Simulation summary

SnSi6C7 (R3m), -1% biaxial strain in the (0001) plane | r2SCAN | lattice constant a: 3.117 angstrom | unit cell dimension c: 54.42 angstrom | ρ_calc: 4.040 g/cm³ | mean NN distance: 1.890 angstrom | minimum first-shell coordination distance d_min of C: 1.834 angstrom | distance from carbon to the furthest atom in its first coordination sphere: 2.036 angstrom
AlCrTi4N2 (P-6m2, No. 187), +0.5% uniaxial strain along [0001] | PBEsol | lattice constant a: 2.932 angstrom | unit cell dimension c: 13.49 angstrom | ρ_calc: 4.937 g/cm³ | mean NN distance: 2.237 angstrom | minimum first-shell coordination distance d_min of Cr: 2.721 angstrom | distance from chromium to the furthest atom in its first coordination sphere: 2.932 angstrom
Y2ScInN4 (I4/mmm), -1% biaxial strain in the (110) plane | PBE | lattice constant a: 4.758 angstrom | unit cell dimension c: 9.493 angstrom | ρ_calc: 6.085 g/cm³ | mean NN distance: 2.318 angstrom | minimum first-shell coordination distance d_min of In: 2.379 angstrom | distance from indium to the furthest atom in its first coordination sphere: 2.521 angstrom
CaKCO3F (P-6m2, No. 187), +2% biaxial strain in the (0001) plane | r2SCAN | lattice constant a: 5.188 angstrom | unit cell dimension c: 4.429 angstrom | ρ_calc: 2.545 g/cm³ | mean NN distance: 1.771 angstrom | minimum first-shell coordination distance d_min of K: 2.793 angstrom | distance from potassium to the furthest atom in its first coordination sphere: 2.995 angstrom [measured: unstrained CaKCO3F (P-6m2): a = 5.097, c = 4.455 Å]
mercury(I) tellurite (Hg2TeO3) (Pma2, No. 28) | r²SCAN+D3(BJ) | lattice constant a: 11.28 angstrom | unit cell dimension b: 5.875 angstrom | ρ_calc: 8.122 g/cm³ | mean NN distance: 1.988 angstrom [measured: a = 10.576, b = 5.958, c = 3.749 Å (diffraction, on the paper's own axes), density 8.12 g/cm³ (magnolite, X-ray)]
Sn3Cu (C2/m, No. 12) | PBEsol | lattice constant a: 6.796 angstrom | unit cell dimension b: 3.262 angstrom | unit cell dimension c: 8.281 angstrom | ρ_calc: 7.679 g/cm³ | mean NN distance: 2.780 angstrom | angle between the a and c axes of the conventional cell: 98.64 deg
Hg5STe4 (I4/mmm, No. 139), at 1.5 GPa | PBE | lattice constant a: 4.238 angstrom | unit cell dimension c: 30.14 angstrom | ρ_calc: 9.480 g/cm³ | mean NN distance: 2.876 angstrom | ⟨dNN⟩ (Hg site, 6-fold coordination): 3.005 angstrom
half-Heusler NiMnSb (F-43m) | PBEsol | lattice constant a: 5.819 angstrom | ρ_calc: 7.933 g/cm³ | mean NN distance: 2.520 angstrom | minimum first-shell coordination distance d_min of Mn: 2.520 angstrom | distance from manganese to the furthest atom in its first coordination sphere: 2.520 angstrom [measured: a = 5.92 Å (C1_b half-Heusler), density 7530 kg/m³ (C1_b half-Heusler)]
Al4SbAs2P (P-42m, No. 111) | PBEsol | lattice constant a: 5.743 angstrom | unit cell dimension c: 5.739 angstrom | ρ_calc: 3.601 g/cm³ | mean NN distance: 2.450 angstrom
Al2LuLaO6 (R32, No. 155), +1.2% biaxial strain in the (0001) plane | PBEsol | lattice constant a: 5.348 angstrom | unit cell dimension c: 12.72 angstrom | ρ_calc: 7.330 g/cm³ | mean NN distance: 1.985 angstrom | minimum first-shell coordination distance d_min of La: 2.378 angstrom | distance from lanthanum to the furthest atom in its first coordination sphere: 2.378 angstrom
Sn3Se4S2, 2D sheet, +1% uniaxial strain in its plane, at right angles to a shortest lattice vector | r2SCAN | lattice constant a: 6.530 angstrom | unit cell dimension b: 11.45 angstrom | mean NN distance: 2.639 angstrom | vertical height h between the lowest and highest atoms: 3.170 angstrom | minimum first-shell coordination distance d_min of S: 2.592 angstrom | distance from sulfur to the furthest atom in its first coordination sphere: 2.597 angstrom
RbFeVF6 (Imma) | PBE+U | lattice constant a: 7.321 angstrom | unit cell dimension b: 7.665 angstrom | unit cell dimension c: 10.66 angstrom
TiNbVN3 (C2) | PBE | lattice constant a: 5.233 angstrom | unit cell dimension b: 9.106 angstrom | unit cell dimension c: 3.007 angstrom | ρ_calc: 6.617 g/cm³ | mean NN distance: 2.103 angstrom
Zr2PbSrO6 (I-42m, No. 121) | PBEsol | lattice constant a: 5.758 angstrom | unit cell dimension c: 8.352 angstrom | ρ_calc: 6.876 g/cm³ | mean NN distance: 2.193 angstrom | minimum first-shell coordination distance d_min of O: 2.088 angstrom | distance from oxygen to the furthest atom in its first coordination sphere: 2.090 angstrom
V2Rb2OF10 (P2/c, No. 13) | PBE+U | lattice constant a: 6.703 angstrom | unit cell dimension b: 5.726 angstrom | unit cell dimension c: 14.88 angstrom | angle between the a and c axes of the conventional cell: 104.3 deg
CaSrHf2O6 (P4/mmm), at 5 GPa | PBEsol | lattice constant a: 4.040 angstrom | unit cell dimension c: 8.079 angstrom | ρ_calc: 7.312 g/cm³ | mean NN distance: 2.182 angstrom | minimum first-shell coordination distance d_min of Hf: 2.004 angstrom | distance from hafnium to the furthest atom in its first coordination sphere: 2.035 angstrom
HfGeSi2O8 (Pmmm, No. 47), +2.4% uniaxial strain along [100] | PBE | lattice constant a: 2.950 angstrom | unit cell dimension b: 6.341 angstrom | unit cell dimension c: 6.316 angstrom | ρ_calc: 6.119 g/cm³ | mean NN distance: 1.867 angstrom | minimum first-shell coordination distance d_min of Ge: 1.817 angstrom
CoMn4C2P (I4/mcm, No. 140) | PBE | lattice constant a: 5.528 angstrom | unit cell dimension c: 9.482 angstrom
SnHfZn2O6 (R3, No. 146) | PBE | lattice constant a: 5.337 angstrom | unit cell dimension c: 14.37 angstrom | ρ_calc: 7.360 g/cm³ | mean NN distance: 2.017 angstrom | minimum first-shell coordination distance d_min of Zn: 1.991 angstrom | distance from zinc to the furthest atom in its first coordination sphere: 2.017 angstrom
In2MgGeO6 (P-6m2, No. 187), at 4 GPa | LDA | lattice constant a: 3.384 angstrom | unit cell dimension c: 11.35 angstrom | ρ_calc: 6.234 g/cm³ | mean NN distance: 1.926 angstrom | minimum first-shell coordination distance d_min of O: 1.758 angstrom | distance from oxygen to the furthest atom in its first coordination sphere: 2.053 angstrom
Sc2Ge2Te5 (P-3m1) | rev-vdW-DF2 | lattice constant a: 4.168 angstrom | unit cell dimension c: 17.06 angstrom | ρ_calc: 5.649 g/cm³ | mean NN distance: 2.916 angstrom
HfTi7N4 (Imm2) | PBEsol | lattice constant a: 6.067 angstrom | unit cell dimension b: 6.941 angstrom | unit cell dimension c: 7.086 angstrom | ρ_calc: 6.339 g/cm³ | mean NN distance: 2.059 angstrom | minimum first-shell coordination distance d_min of N: 2.031 angstrom
Nb2TaSrO6 (Amm2, No. 38), +0.8% uniaxial strain along [001] | LDA | lattice constant a: 2.894 angstrom | unit cell dimension b: 11.61 angstrom | unit cell dimension c: 7.352 angstrom | ρ_calc: 7.402 g/cm³ | mean NN distance: 2.029 angstrom | minimum first-shell coordination distance d_min of Nb: 1.914 angstrom
FeCo (R-3m, No. 166) | PBEsol | lattice constant a: 2.497 angstrom | unit cell dimension c: 12.14 angstrom | ρ_calc: 8.725 g/cm³ | mean NN distance: 2.484 angstrom [measured: FeCo (phase not stated): density 8031 kg/m³]